Computed values

intermetallic ZrTiAu (No. 107) by HSE → calculated VBM–CBM gap 0.00 eV
C40 vanadium disilicide, +2% (11-20) biaxial strain by HISS → calculated VBM–CBM gap 0.00 eV; vs lab value: unstrained VSi2 (P6222): band gap = 0 eV (a metal, no gap)
Cu4SiGeS6 (Cm) by r2SCAN+rVV10 (remark: doubtful: the gap is so narrow that the bands may be crossed or inverted) → calculated VBM–CBM gap 0.03 eV
gold aluminum sulfide AuAlS2 (No. 194) by WC → calculated VBM–CBM gap 1.46 eV
tantalum vanadium nitride TaVN2 (No. 25) by BLYP → calculated VBM–CBM gap 0.00 eV
AlFeB2O6 (R-3) by PBEsol+SOC (remark: not the ground state) → calculated VBM–CBM gap 0.70 eV
In3Ga2AsBi4 (Imm2) by HSE → calculated VBM–CBM gap 0.00 eV
intermetallic ZrNbMoPd (No. 216) by SCAN → calculated VBM–CBM gap 0.00 eV
LiCu2VSeS3 (No. 8) by DD-r2SCANH → calculated VBM–CBM gap 2.40 eV
strontium silver phosphide SrAg4P2 (No. 166) by LDA → calculated VBM–CBM gap 0.00 eV
barium calcium magnesium telluride BaCaMgTe3 (No. 63), +3% (100) biaxial strain by r²SCAN → calculated VBM–CBM gap 2.06 eV
Y2HfO3 (I4/mmm) by HISS → calculated VBM–CBM gap 0.00 eV
iron cobalt germanide Fe2CoGe (No. 123), -0.5% (100) biaxial strain by HISS → calculated VBM–CBM gap 0.00 eV
Mg3ZnSi2O8 (No. 8), uniaxial strain ε = +1% along [001] by LDA → calculated VBM–CBM gap 3.65 eV
Ba2ZnO2BrCl (Cm) by HSE → calculated VBM–CBM gap 5.33 eV
ordered Ta2.5Nb1.5Pt (No. 38) by r2SCAN+D3(BJ) → calculated VBM–CBM gap 0.00 eV
MgYSn2 (P4/mmm) by rMS-RPBEl → calculated VBM–CBM gap 0.00 eV
arsenic(III) fluoride (AsF3) (No. 33), under 3 GPa by LMBJ → calculated VBM–CBM gap 6.74 eV
PbBe4SSe4 (I-4m2), on the lattice of CdBe4SSe4 by HSE → calculated VBM–CBM gap 0.92 eV
AlBiO2 (C2/m) by HISS → calculated VBM–CBM gap 0.00 eV
ordered In0.6Al0.4As (No. 160), uniaxial strain ε = +4.5% along [0001] by HSE → calculated VBM–CBM gap 0.59 eV
germanium(IV) sulfide (GeS2) (No. 152), +0.75% (0001) biaxial strain by HISS → calculated VBM–CBM gap 3.65 eV; vs lab value: unstrained GeS2 (phase not stated): band gap = 3.4 eV
barium zirconium niobium oxide Ba2ZrNbO6 (No. 225), under 6 GPa by PBEsol+DMFT → calculated VBM–CBM gap 0.00 eV
intermetallic Sr2Sn (No. 225), under 4 GPa by r2SCANh → calculated VBM–CBM gap 0.93 eV
Na2LiRhH6 (P-3m1), -0.8% biaxial strain in the (0001) plane by HSE → calculated VBM–CBM gap 3.93 eV
BaSi2 (P6/mmm), -1% uniaxial strain along [11-20] by PBEsol+SOC → calculated VBM–CBM gap 0.00 eV; vs lab value: unstrained BaSi2 (Pnma): band gap = 1.24 eV (diffuse reflectance)
strontium zinc oxide (SrZnO2) (No. 63), in the unit cell of BaZnO2 by LDA → calculated VBM–CBM gap 1.52 eV; vs lab value: SrZnO2 (Pnma): band gap = 3.95 eV (nanostructure, optical absorption edge)
intermetallic Ta4Mo (No. 166) by GGA-PBEsol → calculated VBM–CBM gap 0.00 eV
Ti2N2O (No. 69) by HISS → calculated VBM–CBM gap 2.33 eV
Ba3CaBiTe2Br (No. 71) by GW (G₀W₀@HSE06) → calculated VBM–CBM gap 1.52 eV
n = 3 Ruddlesden–Popper Sr4Ti3O10 by HSE → calculated VBM–CBM gap 3.30 eV; vs lab value: Sr4Ti3O10 (I4/mmm): band gap = 3.39 eV (film, 49.3 nm, in the basal plane, ellipsometry and reflectivity)
SrAsH (No. 11) by HSE → calculated VBM–CBM gap 1.24 eV